Simulation summary

Crystal	Symmetry	Case	Method	Remark	Result	observed
BaO₂	Immm, no. 71	-	HSE06	-	calculated band gap E_g 4.00 eV	-
Pd₂InGaSn₂	P-4m2, no. 115	-	TM	-	atomic volume 20.7 Å³ per atom	-
Be₂Hg₄TeSe₅	Cm, no. 8	-	PBEsol	-	enthalpy of formation -0.34 eV atom⁻¹	-
BaMn₂NAs	I4mm, no. 107	-	PBEsol	-	calculated density 6.913 g/cm3; nearest-neighbor distance averaged over all atoms 2.271 Å; a 3.594 Å; cell parameter along the c axis 12.50 Å; average distance from the N site to its 4 nearest neighbors 1.926 Å	-
zincblende BeSe	F-43m, no. 216	under an applied pressure of 5 GPa	PBEsol	without LO-TO splitting	highest-frequency Γ mode without LO–TO splitting 551 cm⁻¹	BeSe (F-43m): highest zone-centre phonon = 501 cm⁻¹ (film, Raman scattering)
Cs₃RbS₂	P-4m2, no. 115	under an applied pressure of 0.5 GPa	HSE06	-	atomic volume 42.6 Å³ per atom	-
Ba₃InO	Pm-3m, no. 221	-	HSE06	-	atomic volume 33.4 Å³ per atom	-
ScInN₂	Pmmn, no. 59	-	WC	-	effective mass of electrons 0.82 mₑ	-
NaLiIn2Te4	I-4	-	r2SCAN	without LO-TO splitting	highest-frequency Γ mode without LO–TO splitting 263 cm⁻¹	-
Ti2Pt2NiCuZn2	P-4m2	-	PBEsol	-	incompressibility 185 GPa	-
SnHfSi2O8	C2/m	-	PET-OMAD-S (machine-learned potential)	-	atomic volume 10.0 Å³ per atom	-
Sc₂AsSe	P4/mmm, no. 123	-	TPSS	-	enthalpy of formation -1.63 eV atom⁻¹	-
Y₂Rh₄AlGa₃	Amm2, no. 38	-	HSEsol	-	density of electronic states g(E) within roughly 0.2 eV on either side of the Fermi level 0.392 states/eV per atom	-
ZrSc₇Bi₄	I-42m, no. 121	-	r2SCAN	-	density of electronic states g(E) within roughly 0.4 eV on either side of the Fermi level 0.823 states/eV per atom	-
NbRuSi	P-6m2	+3% biaxial strain in the (10-10) plane	HSE06	-	lowest ω_opt(Γ) (< 0 if imaginary) 121.2 cm⁻¹	-
CdHg₅S₄Se₂	P1, no. 1	-	rVV10	-	enthalpy of formation -0.25 eV atom⁻¹	-
BaSrAg	I4mm, no. 107	-	HSE06	-	incompressibility 16 GPa	-
KInS	P2₁/m, no. 11	under biaxial strain of +2% in the (001) plane	r2SCAN	without LO-TO splitting	highest-frequency Γ mode without LO–TO splitting 221 cm⁻¹	-
Hf₃ScCo₂	Fmm2, no. 42	-	CHGNet 0.3.0 (machine-learned potential)	-	atomic volume 17.9 Å³ per atom	-
Nb₂O₅	Fdd2, no. 43	-	PBEsol	-	nearest-neighbor distance averaged over all atoms 1.794 Å; lattice constant b 21.77 Å; average distance from the Nb site to its 4 nearest neighbors 1.856 Å	-
ilmenite-type ZnTiO3	R-3	-	PBEsol+DMFT	-	largest long-lived d-shell local moment in the paramagnetic state 0.039 μ_B; largest instantaneous d-shell moment m_inst 1.172 μ_B	-
VMo₃Cu₄Al₄	I4mm, no. 107	under an applied pressure of 16 GPa	r2SCAN	-	change in cell volume -7.876 %	-
ScIn₂N₃	P-3m1, no. 164	under biaxial strain of -0.75% in the (0001) plane	PBEsol0	-	calculated band gap E_g 2.89 eV	-
YTiC	P4/nmm, no. 129	cell parameters taken from YTiO	LDA	-	density of electronic states g(E) within roughly 0.2 eV on either side of the Fermi level 0.887 states/eV per atom	-